Computed values

WMo3Se8 in Imm2 / r2SCAN+rVV10 / calculated maximum gap around the Fermi energy 1.008 eV / calculated HOMO-LUMO energy gap ΔE_HL 1.008 eV
Pt₂S₃Se₃Zr in P3m1 / r2SCAN+D3(BJ) / calculated maximum gap around the Fermi energy 0.540 eV / calculated HOMO-LUMO energy gap ΔE_HL 0.540 eV
HfLaNO₂ in I2₁2₁2₁, C-on-N substitution (C_N), substituted fraction x = 1/6 / GGA-PBEsol (remark: doubtful: the moment doesn't fit the electron count, so bands are partly filled on this k-mesh) / calculated maximum gap around the Fermi energy 1.543 eV / calculated HOMO-LUMO energy gap ΔE_HL 0.000 eV [observed: undoped HfLaNO2 (Pnma): band gap = 3.35 eV]
Br₆Cs₂FeNa in I4/mmm, neutral Na interstitial (Naᵢ), 30-atom supercell / DD-RSH-CAM (remark: not the ground state; doubtful) / calculated maximum gap around the Fermi energy 3.362 eV
Pb2SnS2Se in P1, neutral Sn-on-Se antisite (next to 3 Pb and 3 Sn), 36-atom cell / HSE12s / calculated maximum gap around the Fermi energy 0.534 eV / calculated HOMO-LUMO energy gap ΔE_HL 0.534 eV
4H-CSi, Ti-on-Si substitution (Ti_Si) (site 1 of 2), doped with 25% titanium / HSE06 hybrid DFT / calculated maximum gap around the Fermi energy 1.813 eV / calculated HOMO-LUMO energy gap ΔE_HL 1.813 eV [observed: undoped CSi (4H polytype, P63mc): band gap = 3.26 eV]
chalcopyrite ZnSiP2 in I-42d, Ca substituting for Zn, 1 in 8 / GGA-PBEsol / calculated maximum gap around the Fermi energy 1.132 eV / calculated HOMO-LUMO energy gap ΔE_HL 1.132 eV [observed: undoped ZnSiP2 (chalcopyrite, I-42d): band gap = 2.07 eV]
Sb₄SiTe₇ in P3̄m1, Bi-on-Te substitution (Bi_Te) (site 4 of 4), substituted fraction x = 1/28 / BEEF-vdW / calculated maximum gap around the Fermi energy 0.384 eV / calculated HOMO-LUMO energy gap ΔE_HL 0.000 eV
AsGa₂In₂P₃ in Fmm2 / PBE0 / calculated maximum gap around the Fermi energy 2.069 eV / calculated HOMO-LUMO energy gap ΔE_HL 2.069 eV
B₂CaH₁₆N₄ in C2/m, Cd-on-B substitution (Cd_B), substituted fraction x = 1/6 / DFT-LDA / calculated maximum gap around the Fermi energy 2.699 eV / calculated HOMO-LUMO energy gap ΔE_HL 0.671 eV
CoMoO₆Te, 2D sheet / HSE06 hybrid DFT / calculated maximum gap around the Fermi energy 3.456 eV / calculated HOMO-LUMO energy gap ΔE_HL 3.456 eV / largest local spin magnetic moment μ_spin 2.708 Bohr magnetons
CaGa4O7 in C2/c, S substituting for O (site 1 of 4), 1 in 14 / AM05 / calculated maximum gap around the Fermi energy 1.903 eV / calculated HOMO-LUMO energy gap ΔE_HL 1.903 eV
ordered Mg₀.₂₅Cd₀.₇₅Te in Pmm2, Mn-on-Cd substitution (Mn_Cd) (site 1 of 2), substituted fraction x = 1/12 / DD-r2SCANH / calculated maximum gap around the Fermi energy 2.346 eV / calculated HOMO-LUMO energy gap ΔE_HL 2.346 eV / total spin magnetic moment of the cell 5 Bohr magnetons / largest local spin magnetic moment μ_spin 4.608 Bohr magnetons
Ac₂MgO₄ in I4/mmm / LDA (VWN) / calculated maximum gap around the Fermi energy 2.395 eV / calculated HOMO-LUMO energy gap ΔE_HL 2.395 eV
chalcopyrite AlCuSe₂ in I4̄2d, C-on-Se substitution (C_Se), doped with 12.5% carbon / DD-RSH-CAM / calculated maximum gap around the Fermi energy 1.756 eV / calculated HOMO-LUMO energy gap ΔE_HL 0.687 eV / total spin magnetic moment of the cell 0.000 Bohr magnetons / largest local spin magnetic moment μ_spin 0.018 Bohr magnetons [observed: undoped AlCuSe2 (chalcopyrite, I-42d): band gap = 2.7 eV (direct)]
paraelectric α-Br₄K₂Zn / HSE06 hybrid DFT / calculated maximum gap around the Fermi energy 4.939 eV / calculated HOMO-LUMO energy gap ΔE_HL 4.939 eV